Computed values

With r2SCAN+rVV10, we obtain for a (0001) film of Si3N4 (about 7 Å thick) a valence band maximum below the vacuum level of 6.01 eV.

With rev-vdW-DF2, we obtain for ordered GeS$_{0.5}$Se$_{0.5}$ (Pm) a hole effective mass (harmonic mean over directions) of 0.481 mₑ.

With PET-MAD-S 1.6 (machine-learned potential), we obtain for the In$_4$O$_3$Te$_3$ (010) surface (Cm) (6.3 Å film) a surface formation energy of 0.49 J/m2.

Calculations on the tantalum pentoxide (010) surface (Cmmm) (6.5 Å film) with DFT (PBEsol) yield a mean NN distance of 1.927 angstrom, a geometric slab thickness excluding atomic radii of 4.521 angstrom and a minimum interatomic distance of 1.879 angstrom.

Calculations on the NbTaO$_5$ (100) surface (Pmn2$_1$) (5.8 Å film) with DFT (PBE) yield a CBM depth below vacuum of 3.86 eV.

With DFT-LDA, we obtain for Ga substituting for Ge in GeSi2O6 (C2) (1 in 4) a total spin magnetic moment of the cell of 1 Bohr magnetons and a largest atomic spin magnetic moment of 0.128 Bohr magnetons.

Calculations on the L12 PdFe$_3$ (111) surface (Pm$\bar{3}$m) (8.5 Å film) with DFT (PBEsol) yield a net magnetic moment μ of 2.13 Bohr magnetons per atom.

With PET-OMat-S (machine-learned potential), we obtain for Al$_2$Ga$_3$P$_3$As$_2$ (R3m) a G$_H$ of 44.27 GPa, a VRH-averaged elastic modulus E of 110.0 GPa, an elastic stiffness c11 of 137.2 GPa, an elastic stiffness c12 of 42.23 GPa, an elastic stiffness c13 of 32.95 GPa and an elastic stiffness c33 of 148.6 GPa.

Calculations on the CaC2-type barium peroxide (001) surface (10.3 Å film) with HSE06@PBE yield a valence band maximum below the vacuum level of 5.68 eV.

Calculations on zinc-blende InAs (F-43m) with DFT (PBEsol) yield a volume of 28.3 A^3/atom. As measured, InAs (F-43m) has a volume of 27.79 Å³/atom (diffraction).

Calculations on the orthorhombic palladium disulfide (010) surface (Pbca) (5.6 Å film) with DFT (PBE) (remark: doubtful: it includes the strain energy of another functional's geometry) yield a surface formation energy of 0.32 J/m2.

With PET-MAD-S 1.6 (machine-learned potential), we obtain for As substituting for Te in PtMoSe3Te (P3m1) (1 in 4) (remark: doubtful: it includes the strain energy of another functional's geometry) a ΔE$_{sub}$ of 0.34 eV.

Calculations on the ordered Ge$_{0.5}$Si$_{0.5}$O$_2$ (110) surface (C222$_1$) (15.2 Å film) with PET-MAD-S 1.6 (machine-learned potential) yield a surface formation energy of 1.10 J/m2.

Calculations on a (11-20) film of indium nitride (about 7 Å thick) with DFT (PBE) yield a valence band maximum below the vacuum level of 5.35 eV.

With PET-OMat-S (machine-learned potential), we obtain for HoY$_3$N$_4$ (Pm$\bar{3}$m) a polycrystalline transverse sound velocity of 4.187 km/s and a θ$_D$ from the mean sound velocity of 561.6 K.

Calculations on a sheet of SnTiS$_4$ (C2/m) (2 layers) with PBE+D3(BJ) yield a cleavage energy E$_{cl}$ of 0.41 J/m2.